Computed values

When trigonal KCdSbCl6 [P312] ((0001)-plane biaxial strain: -1%) is calculated with r2SCAN meta-GGA, the lowest optical phonon at the zone centre (negative if imaginary) is 29.66 cm⁻¹, the mean electronic relative permittivity is 3.084, the long-wavelength refractive index (mean over directions) is 1.756 and the birefringence (extraordinary less ordinary index) is -0.162.

When hexagonal ZrPdGe [P-62m] is calculated with GGA-PBEsol, the volume is 16.8 Å³ per atom.

We ran AM05 on TaNb2Si2 [P4/mbm] and found that its energy of formation is -0.73 eV per atom.

When hexagonal LaPd2Ga [P6_3/mmc] is calculated with MACE-MPA-0 (machine-learned potential) (remark: without LO-TO splitting), the top optical phonon is 174 cm⁻¹.

We ran HSE06 hybrid DFT on monoclinic AgHg2InSe3S [Cm] and found that its calculated smallest direct gap is 0.512 eV and its hole mass (harmonic mean over directions) is 0.160 m_e.

When monoclinic TaNb2N [C2/m] is calculated with GGA-PBEsol, the volume is 14.6 Å³ per atom.

We ran GGA-PBEsol on cubic AgNiP [F-43m] and found that its density of states within about 0.2 eV of the Fermi level is 0.644 states/eV per atom, its mean Fermi velocity is 5.994 10⁵ m/s, its shear modulus (Hill average) is 28.12 GPa, its Young's modulus (Hill average) is 79.12 GPa, its elastic constant C11 is 196.5 GPa and its elastic constant C12 is 113.6 GPa.

When CaSi2O5 (C2/c) is measured, the volume is 10.00 Å³/atom (diffraction). When titanite-type CaSi2O5 [C2/c] is calculated with r2SCAN meta-GGA, the volume is 10.0 Å³ per atom.

We ran r²SCAN+D3(BJ)-ATM on cubic WAl [Fd-3m] and found that its density of states within about 0.2 eV of the Fermi level is 0.190 states/eV per atom and its mean Fermi velocity is 4.518 10⁵ m/s.

We ran BEEF-vdW on monoclinic Pd2AuCu2 [C2/m] and found that its volume is 15.0 Å³ per atom.

We ran PET-OMat-S (machine-learned potential) on tetragonal Ti3Pt4 [I4/mmm] (remark: without LO-TO splitting) and found that its top optical phonon is 261 cm⁻¹.

When hexagonal NbMoSi [P-62m] is calculated with r2SCAN meta-GGA, the resistivity from phonons at 300 K (in the basal plane) is 88.66 μΩ cm, the resistivity from phonons at 300 K (along c) is 40.84 μΩ cm, the electron-phonon coupling constant λ is 0.316 and the electrons' mean free path at 300 K is 5.226 nm.

We ran PET-MAD-S 1.6 (machine-learned potential) on ZrAl3-type Pd3In ((100)-plane biaxial strain: +2%) and found that its lowest optical phonon at the zone centre (negative if imaginary) is 79.05 cm⁻¹.

We ran PET-MAD-S 1.6 (machine-learned potential) on alpha′-Ag3In [Pm-3m] (applied [110]–[001] shear of +5.4%) and found that its energy relative to the unstrained cell is 5.149 meV/atom and its shear stress is 1.673 GPa.

When SrAu2AgZn2 [P-3m1] is calculated with r2SCAN meta-GGA, the resistivity from phonons at 300 K (in the basal plane) is 10.50 μΩ cm, the resistivity from phonons at 300 K (along c) is 34.08 μΩ cm, the electron-phonon coupling constant λ is 0.367 and the electrons' mean free path at 300 K is 10.59 nm.

We ran GGA-PBEsol on tetragonal Ti2PdSb3 [P-4m2] (lattice fixed to that of Hf2PdSb3) and found that its density of states within about 0.2 eV of the Fermi level is 0.797 states/eV per atom.

We ran DFT-LDA on orthorhombic Mg3CdO4 [Pmmm] and found that its energy of formation is -2.73 eV per atom.

When monoclinic AuAlSe2O8 [C2/m] is calculated with r2SCAN meta-GGA, the static permittivity is 5.7.

When tetragonal In3AuSb4 [I-42m] (lattice fixed to that of In3GaSb4) is calculated with MS-PBEl, the density of states within about 0.2 eV of the Fermi level is 0.587 states/eV per atom.

We ran r2SCAN meta-GGA on In4BSb5 [Imm2] (+0.5% biaxial strain in the (001) plane) and found that its lowest optical phonon at the zone centre (negative if imaginary) is 36.45 cm⁻¹.

When cubic Zn6HfO8 [Fm-3m] is calculated with WC, the hole mass (harmonic mean over directions) is 0.875 m_e.

We ran SG4 on monoclinic bismuth tantalate [C2/c] and found that its mean electronic relative permittivity is 6.310 and its long-wavelength refractive index (mean over directions) is 2.512.

When Zn4CdS2Te3 [Cm] is calculated with GGA-PBEsol, the energy of formation is -0.52 eV per atom.

When Ru3Rh [Pmm2] is calculated with HISS, the density of states within about 0.2 eV of the Fermi level is 0.700 states/eV per atom and the mean Fermi velocity is 6.208 10⁵ m/s.

We ran GGA-PBEsol on rhombohedral SrInGaSnO6 [R3] (remark: without LO-TO splitting) and found that its top optical phonon is 638 cm⁻¹.

We ran vdW-DF3-opt2 on Ga4PAsSb2 [Pmm2] (+0.75% uniaxial strain along [010]) and found that its calculated band gap is 0.00 eV.

We ran HSE06 hybrid DFT on O3-sodium cobalt oxide and found that its calculated smallest direct gap is 4.254 eV.

We ran PET-OMat-S (machine-learned potential) on tetragonal AlPt5P [P4/mmm] and found that its volume is 15.3 Å³ per atom.

We ran HISS on NbPt2 [Immm] (+3% uniaxial strain along [010], other dimensions held) (remark: without LO-TO splitting) and found that its top optical phonon is 188 cm⁻¹.

When W2Ta3 [C2/m] is calculated with r2SCAN meta-GGA, the volume is 17.0 Å³ per atom.

When trigonal Hf2TiSe3Te3 [P3m1] (1.5 GPa) is calculated with HSE06+D3(BJ), the density of states within about 0.2 eV of the Fermi level is 0.197 states/eV per atom.

When unstrained Ta2C (P-3m1) is measured, the band gap is 0 eV (a metal, no gap). We ran OFR2 on α-Ta2C [P-3m1] (+3.6% shear strain between [11-20] and [1-100]) and found that its calculated band gap is 0.00 eV.